We ran r2SCAN+D4 on CsInZnSe2 in Cmme, #67 and found that its ΔHf is -0.78 eV/atom.

When NiAuAl4 in P3m1, #156 (lattice fixed to that of NiCuAl4) is calculated with MS-B86bl, the computed band-gap energy is 0.00 eV.

When ZrNi2Si2 in I4/mmm, #139 (ε_biax = +2% in the (001) plane, all other strains zero) is calculated with HSE, the computed band-gap energy is 0.00 eV.

We ran r²SCAN on Mo5V in C2/m, #12 and found that its calculated density is 9.613 g/cc, its mean distance to the closest neighbouring atom is 2.697 Å, its cell parameter a is 9.882 Å, its cell length b is 3.129 Å, its lattice parameter c is 6.251 Å and its angle between the a and c axes of the conventional cell is 108.5 °.

When ZrTi2MoZn2 in Cmmm, #65 (ε_[001] = -1.5%, uniaxial) is calculated with GGA-PBEsol, the N(E) within ~0.2 eV of EF is 0.855 states/eV per atom, the energy difference ΔE with respect to the unstrained lattice is 1.169 meV/atom and the uniaxial tensile stress (negative in compression) is -1.547 GPa.

We ran r²SCAN on CsClF6 in R-3m, #166 and found that its median optical excitation energy is 7.172 eV.

When AuBSe2 in I-42d, #122 is calculated with DFT-LDA, the computed band-gap energy is 0.46 eV.

When FePdPt2Ni4 in P-4m2, #115 is calculated with GGA-PBEsol, the N(E) within ~0.4 eV of EF is 1.210 states/eV per atom, the DOS spin polarization near EF is -39.79 % and the maximum site-projected spin moment is 2.899 μ_B.

We ran PET-OMat-S (machine-learned potential) on Mn5Co3B8 in Cm, #8 and found that its min. optical phonon freq. at Γ (imag. as negative) is 140.2 cm^-1.

We ran GGA-PBEsol on BaMgC2N4 in R-3m and found that its computed band-gap energy is 2.34 eV.

When Sr3CuPtO6 in C2/c, #15 is calculated with GGA-PBEsol, the average volume per atom is 13.6 Å³/atom. When it is measured, the volume is 13.75 Å³/atom (diffraction).

We ran DFT-LDA on CaNiSi2 in P63/mmc, #194 (ε_[0001] = -1%, uniaxial) and found that its N(E) within ~0.2 eV of EF is 0.317 states/eV per atom.

We ran optB88-vdW on SrZrTi2O7 in C2, #5 (lattice fixed to that of CaZrTi2O7) (remark: doubtful) and found that its electron effective mass is 2.28 mₑ.

We ran HSE12 on ordered PtSe1.6Te0.4 in P3m1, #156 and found that its computed band-gap energy is 0.00 eV.

We ran GW (G₀W₀@r2SCAN) on C15H10O2 in P-1, #2 (at 1 gigapascals) and found that its computed min. direct gap is 3.385 eV.

We ran HSE on BaSr3O3 in Imm2 (-0.5% biaxial strain in the (001) plane) and found that its cell parameter a is 8.110 Å, its cell length b is 8.191 Å, its lattice parameter c is 11.63 Å, its calculated density is 3.852 g/cc, its mean distance to the closest neighbouring atom is 2.438 Å and its minimum first-shell distance around Sr is 2.398 Å.

We ran BLYP on SnPb3SSe3 in I4mm, #107 and found that its average volume per atom is 31.5 Å³/atom.

We ran HSE on Ti4CoCu8Al3 in P4/mmm, #123 (at 8 gigapascals) (remark: doubtful: the cell isn't fully relaxed) and found that its N(E) within ~0.4 eV of EF is 0.391 states/eV per atom, its DOS spin polarization near EF is 6.90 % and its maximum site-projected spin moment is 2.278 μ_B.

When Zr3FeCu in Fmmm, #69 is calculated with SOGGA, the N(E) within ~0.2 eV of EF is 1.023 states/eV per atom.

We ran HSE on Cd5Mg2Te7 in R3m, #160 (ε_[0001] = -2.4%, uniaxial) and found that its computed min. direct gap is 1.811 eV.

When CrIr3 in P63/mmc, #194 is calculated with r²SCAN, the N(E) within ~0.2 eV of EF is 0.663 states/eV per atom, the DOS spin polarization near EF is 37.64 % and the maximum site-projected spin moment is 1.983 μ_B.

When Ca2Au2Ag3 in C2/m, #12 is calculated with r²SCAN, the cell parameter a is 10.16 Å, the cell length b is 4.476 Å, the lattice parameter c is 7.117 Å, the calculated density is 8.694 g/cc, the mean distance to the closest neighbouring atom is 2.884 Å and the angle between the a and c axes of the conventional cell is 109.6 °.

We ran mBEEF on Sc4SeO2 in R-3m, #166 (remark: doubtful: it includes the strain energy of another functional's geometry) and found that its ΔHf is -2.13 eV/atom.

When Hg2Cd4S3Se3 in P3m1, #156 ((0001) biaxial strain, ε = +1.6%) is calculated with Stillinger-Weber (force field), the energy difference ΔE with respect to the unstrained lattice is 4.846 meV/atom and the mean biaxial stress (tension positive) is 1.815 GPa.

When cadmium manganite (CdMn2O4) in Imma, #74 is calculated with GGA-PBEsol, the bulk modulus is 136 GPa.

When KCaBi in P4/nmm, #129 is calculated with PET-OMAD-S+D3(BJ) (machine-learned potential), the ΔHf is -0.72 eV/atom.

When CuGa2Te4 in Aem2, #39 is calculated with HSE, the computed band-gap energy is 0.00 eV.

When PdCu5 in P-62m, #189 is calculated with r²SCAN, the C33 is 271.8 GPa, the C44 is 40.81 GPa, the Poisson's ratio from the Hill-averaged bulk and shear moduli is 0.370, the polycrystalline longitudinal elastic wave velocity vl is 4.851 km s⁻¹, the transverse wave speed cT in a polycrystalline solid is 2.203 km s⁻¹ and the Debye temperature derived from elastic moduli is 322.0 K.

We ran HSEsol on YAgO2 in P63/mmc, #194 and found that its computed min. direct gap is 4.275 eV.

When WHfTe4 in Cm, #8 is calculated with r2SCAN+rVV10, the ΔHf is -0.36 eV/atom.

When Rb2SiSb2 in Ibam, #72 is calculated with HSE, the computed band-gap energy is 1.18 eV.

We ran r²SCAN on Mo5Ge3 in I4/mcm, #140 (shear strain of +1.5% between the [100] and [001] directions) and found that its computed band-gap energy is 0.00 eV. Measurements on unstrained Mo5Ge3 (I4/mcm) find a band gap of 0 eV (metallic, no gap).